Computed values

α-magnesium antimonide (+1.6% [0001] uniaxial strain, lateral dimensions fixed) was studied in GGA-PBEsol (remark: without LO-TO splitting), where its top zone-centre optical mode equals 242 1/cm.
Within GGA-PBEsol, SnPI (Cm) is found to have a lattice parameter a of 13.10 Å, a b lattice parameter of 7.762 Å, a unit cell dimension c of 9.119 Å, a crystallographic density D_x of 5.055 g/cm3, a mean nearest-neighbour distance of 2.696 Å and a lattice angle β of the conventional cell of 128.4 deg.
ordered Mg0.5Hg0.5S (R3m) (uniaxial [11-20] strain of -0.8%) was studied in PBE+D3 (remark: without LO-TO splitting), where its top zone-centre optical mode equals 344 1/cm.
MgMnO3 (I4/mcm) was studied in RPBE (remark: doubtful), where its m_e* equals 0.39 m_e.
Within GFN1-xTB (tight binding), Co3Ni2Si10 (R-3m) (ε_biax = -1.5% in the (11-20) plane) is found to have an average volume per atom of 14 Å^3/atom.
Within GGA-PBE, In2GaP3 (I-4m2) is found to have a Hill-averaged shear modulus G_H of 36.10 GPa, a Hill Young's modulus E_H of 91.18 GPa, a C11 of 118.5 GPa, a C12 of 24.69 GPa and a C13 of 47.99 GPa.
PbBr2 (lead bromide) (Pnma) (uniaxial [100] strain of -2%) was studied in HSE06@PBE, where its calculated band-gap energy equals 3.2 eV.
geikielite (MgTiO3) (R-3) was studied in r²SCAN, where its average volume per atom equals 10 Å^3/atom. In experiments on it, the volume is 10.26 Å³/atom (diffraction).
Within HSE, 2H-silicon carbide (P63mc) (initial structure: wurtzite) is found to have a calculated band-gap energy of 3.2 eV. When SiC (P63mc) is measured, the band gap is 3.35 eV (2H, indirect).
IrPd3 (P-6m2) was studied in GGA-PBEsol, where its N(E_F) equals 1.752 states/eV per atom.
Within GGA-PBEsol, ZrNi6Si6 (P6/mmm) is found to have an average volume per atom of 12 Å^3/atom.
ZnCuOS (Pmmm) was studied in GGA-PBE, where its DOS within ~0.2 eV of E_F equals 0.509 states/eV per atom and its Fermi-surface average of v_F equals 3.726 10⁵ m/s.
TaNbO5 (P21/m) was studied in GGA-PBE, where its average volume per atom equals 14 Å^3/atom.
Within r²SCAN, γ-HMnO2 (P21/c) (at 4 GPa) is found to have a m_e* of 1.52 m_e.
Zn5Cu3O8 (Cm) (under an applied pressure of 1 GPa) was studied in rev-vdW-DF2, where its average volume per atom equals 12 Å^3/atom.
BaSrZr2O6 (R3m) was studied in DFT-LDA, where its average volume per atom equals 14 Å^3/atom.